Simulation summary

| compound | symmetry | system | functional | remark | result | experiment |
|---|---|---|---|---|---|---|
| monoclinic CaTiGeO5 | Cc | - | G0W0 with spin-orbit coupling | - | calculated band gap 5.15 eV | - |
| tetragonal indium(I) bromide (InBr) | P4/nmm | - | HSE | - | calculated band gap 1.52 eV | InBr (Cmcm): band gap = 2.13 eV (an indirect exciton gap, at 2 K, by wavelength-modulated absorption, on a single crystal) |
| rhombohedral lutetium oxyiodide (LuOI) | R-3m | - | Slack's formula on r2SCAN+rVV10's elastic constants | - | lattice thermal conductivity at 300 K by Slack's formula 2.4 W/(m K) | - |
| Sc(CN2)F | C2/m | - | HSE | - | energy of formation -1.65 eV/atom | - |
| trigonal SrBeAsH | P3m1 | temperature: 600, doping: 20 | r²SCAN | - | conductivity mass with 10²⁰ electrons per cm³ at 600 K 0.54 mₑ; complexity factor with 10²⁰ electrons per cm³ at 600 K 4.9; peak power factor with electrons at 600 K for 10 fs along the best axis 48.4 μW/(cm K²); conductivity mass with 10²⁰ holes per cm³ at 600 K 0.77 mₑ; complexity factor with 10²⁰ holes per cm³ at 600 K 1.1; peak power factor with holes at 600 K for 10 fs along the best axis 17.7 μW/(cm K²) | - |
| tetragonal LaPSeS3 | I41cd | share: 18 | r2SCAN0 with 18% exact exchange | - | band gap by r2SCAN0 with 18% exact exchange 3.58 eV | - |
| sphalerite (zinc sulphide) | - | temperature: 300, bands: hse06, carriers: holes, doping: 19 | r2SCAN's bands fitted to HSE06's (with spin-orbit coupling) | - | band gap of the bands used, in HSE06 with spin-orbit coupling 3.26 eV | - |
| Ta2Pd2GaAl | P-4m2 | - | HSE | - | electronic permittivity 22.56; lowest optical vibration at Γ 123 cm⁻¹; highest vibration at Γ, with the longitudinal shift 314 cm⁻¹ | - |
| orthorhombic Rb2ZnTe2 | Pmmn | - | r2SCAN+rVV10 | - | net moment 0.00 μB/atom | - |
| rhombohedral La2SF4 | R-3m | - | DD-r2SCANH with spin-orbit coupling | - | calculated band gap 5.90 eV | - |
| cubic sodium bismuth sulfide (NaBiS2) | Fd-3m | - | r²SCAN | - | mean electron mass 0.36 m_e | - |
| monoclinic LiHgB3O6 | C2/m | - | HSE | - | calculated least direct gap 4.67 eV; density 3.51 g/cm³ | - |
| LiSrAs | Pnma | - | r2SCAN, of the electrons alone | - | birefringence 0.053; refractive index 2.760 | - |
| cubic Ti2TaSb | Fm-3m | - | r²SCAN | - | energy of formation -0.23 eV/atom | - |
| YPaC2 | R-3m | - | r²SCAN | - | density 8.54 g/cm³; cohesive energy 7.01 eV/atom; states at Fermi level 0.133 per eV per atom | - |
| trigonal cesium tellurite (Cs2TeO3) | P321 | - | r2SCAN+rVV10 | without LO-TO splitting | top optical phonon 767 cm-1 | - |